Computed values

V₂CaF₈ in I4/mmm by PBE+U => lattice parameter along the a axis 4.975 Å, cell parameter along the c axis 11.00 Å
FeLa₂LiO₆ in R3̄, (0001)-plane biaxial strain: -1.2% by HSE06 => net magnetic moment μ 0.30 Bohr magnetons per atom
Zn₂Cd₂MgO₅ in R3m by MACE-MPA-0 (machine-learned potential) => lowest Γ-point phonon frequency excluding acoustic modes (imaginary reported as negative) 32.26 cm^-1
B2 FeCo in Pm3̄m by PBEsol (remark: without LO-TO splitting) => ω_max(Γ) 254 cm^-1
Ruddlesden-Popper Zr₂Ba₃S₇ in I4/mmm by HSEsol => calculated minimum direct band gap 1.532 eV [measured: Zr2Ba3S7 (P42/mnm): band gap = 1.28 eV (single crystal, 295 K, photoluminescence peak)]
arsenic trisulfide, 2D sheet, lattice parameters set to As₂Se₃ values by HSE06@PBE => calculated energy band gap 1.31 eV
strontium subnitride in R3̄m by PET-OMAD-S (machine-learned potential) => lowest Γ-point phonon frequency excluding acoustic modes (imaginary reported as negative) 104.7 cm^-1
aluminum niobate in Cmmm, uniaxial strain ∥ [001]: +3% by PBE => lowest Γ-point phonon frequency excluding acoustic modes (imaginary reported as negative) -138.7 cm^-1
NbFeTe₄ in Pm, (001) plane strained biaxially by +3%, remaining dimensions unchanged by rev-vdW-DF2 => average nearest-neighbor distance 2.670 Å, minimum distance from Fe to its nearest neighbors 2.494 Å, maximum first-shell Fe–neighbour separation r_max 3.192 Å
Ag3Cu2NiSn2 in Pmm2, -2.25% biaxial strain in the (001) plane by r2SCAN => lattice parameter along the a axis 4.401 Å, length of lattice vector b 5.580 Å, cell parameter along the c axis 5.244 Å, density 9.632 g cm⁻³, average nearest-neighbor distance 2.683 Å, εzz (z normal to the (001) plane) 3.612 %
alpha-cesium chloride, (110)-plane biaxial strain: +0.75% by PBE (remark: without LO-TO splitting) => ω_max(Γ) 77 cm^-1 [measured: CsCl (Pm-3m): highest zone-centre phonon = 101 cm⁻¹ (film, far-infrared transmission)]
ReMoW₂S₈ in Pmm2, (010)-plane biaxial strain: +1.5% by r2SCAN => average DOS within approximately ±0.4 eV of the Fermi level 0.232 states/eV per atom
Al₂GaScN₄ in P4̄2m, (001)-plane biaxial strain: +0.8% by PBE => strain energy per atom 0.868 meV atom⁻¹, average in-plane stress (tensile positive) 1.529 GPa
Ni₃Co₃Sb₂ in P4mm, uniaxial strain ∥ [100]: -0.5% by PBEsol => calculated energy band gap 0.00 eV
TiSn2S2Se4 in P3m1, -2% uniaxial strain along [11-20] by CHGNet 0.3.0+D3(BJ) (machine-learned potential) => mean atomic volume 22.2 Å3/atom
WGeSi in Amm2, [010] axis strained by +2%, remaining dimensions unchanged by SevenNet-l3i5 (machine-learned potential) => strain energy per atom 6.413 meV atom⁻¹, uniaxial stress σ (positive in tension) 6.861 GPa
MoWS₂Te₂, 2D sheet, biaxial strain ε∥ = +2.4% by r2SCAN (remark: doubtful) => reciprocal of the direction-averaged inverse hole effective mass 4.896 m0
Zr₂TiHfO₈ in I4̄2m by PBEsol => electron effective mass 2.95 m0
lithium niobate in C2/m, (001)-plane biaxial strain: +1% by PBE => reciprocal of the direction-averaged inverse hole effective mass 1.579 m0
ordered Sn₀.₅Si₀.₅O₂ in P2₁ by PBEsol => formation energy per atom -2.04 eV/atom
Cd₂AsPTe₆ in Cm, uniaxial strain ∥ [010]: -0.75% by PBE+D3(BJ) => maximum first-shell Te–neighbour separation r_max 2.575 Å
BST50 in Fm3̄m by PBEsol => mean atomic volume 12.3 Å3/atom
PdCo in R3̄m by PBE => average DOS within approximately ±0.2 eV of the Fermi level 1.134 states/eV per atom, mean carrier speed at the Fermi energy 3.451 10⁵ m/s, spin polarization near the Fermi level -74.80 %, maximum atom-resolved spin moment 1.958 μB [measured: PdCo (phase not stated): ordered moment = 1.97 μB (for Co, neutron diffraction)]
GaInCu₂O₄ in P3̄m1 by r2SCAN => isotropic shear modulus μ (Hill approximation) 46.74 GPa, Young's modulus (Voigt–Reuss–Hill average) 127.2 GPa, C11 200.7 GPa, C12 91.99 GPa, C13 111.1 GPa
WNbTaC₃ in P6̄ by PBE => calculated energy band gap 0.00 eV
Ga₃YSc₂N₆ in Pm by MACE-MPA-0 (machine-learned potential) => lowest Γ-point phonon frequency excluding acoustic modes (imaginary reported as negative) -159.1 cm^-1
lead(II) oxide, 2D sheet by PBE => calculated energy band gap 2.44 eV
Bi2ScAlO6 in P4/mmm by MACE-MPA-0 (machine-learned potential) => C44 84.14 GPa, Poisson's ratio (Hill) 0.272, isotropic aggregate VP 5.912 km/s, polycrystalline transverse sound velocity 3.309 km/s, θD from the mean sound velocity 475.3 K
SnPbCa₂F₈ in P4mm by HSE06@PBE => calculated minimum direct band gap 4.324 eV
Sn₅SSe₅Te₄ in P3m1 by PBE+D3(BJ) => formation energy per atom -0.25 eV/atom
ordered W₀.₅Mo₀.₅Te₂, 2D sheet, uniaxial Δa/a0 = +2% at fixed transverse dimensions, with a the shortest lattice vector by r2SCAN => electron affinity χ 4.79 eV
Sn₄Pt in Ccce, (001)-plane biaxial strain: -1.2% by r2SCAN => average DOS within approximately ±0.2 eV of the Fermi level 0.294 states/eV per atom, strain energy per atom 3.116 meV atom⁻¹, average in-plane stress (tensile positive) -1.669 GPa